Computed values

According to rev-vdW-DF2, tetradymite-type Sb2Te2Se (R-3m) has a mean atomic volume of 30.9 A^3/atom. Experiment gives it a volume of 30.32 Å³/atom (302 K, diffraction).
According to r2SCAN+D4, zirconium(II) chloride (ZrCl2) (R-3) has a mean atomic volume of 23.9 A^3/atom. In the lab, ZrCl2 (R3m) shows a volume of 21.33 Å³/atom (diffraction).
At the r2SCAN+rVV10 level, magnesium indium selenide (MgIn2Se4) (R-3m) shows a mean atomic volume of 27.0 A^3/atom.
At the r2SCAN+U+rVV10 level, MnC2O4·2H2O (C2/c) shows a mean atomic volume of 9.3 A^3/atom. Measurements on it find a volume of 9.99 Å³/atom (296 K, diffraction).
At the r2SCAN level, Li2Ag2In (P41212) shows a mean atomic volume of 16.9 A^3/atom.
At the r2SCAN level, Cs4Cr3Br2Cl10 (Cm) shows a mean atomic volume of 29.0 A^3/atom.
At the r2SCAN level, RbMgAuSe2 (Cmme) shows a mean atomic volume of 28.6 A^3/atom.
At the r2SCAN level, Hf2Zr3Ge3 (P63/mcm) shows a mean atomic volume of 19.5 A^3/atom.